Crystal	measured	Method	Remark	Top optical phonon [cm-1]
B1 zinc oxide	ZnO (P63mc): highest zone-centre phonon = 552 cm⁻¹ (the silent B1 mode, at 10 K, by inelastic neutron scattering, on a single crystal)	PBEsol	without LO-TO splitting	236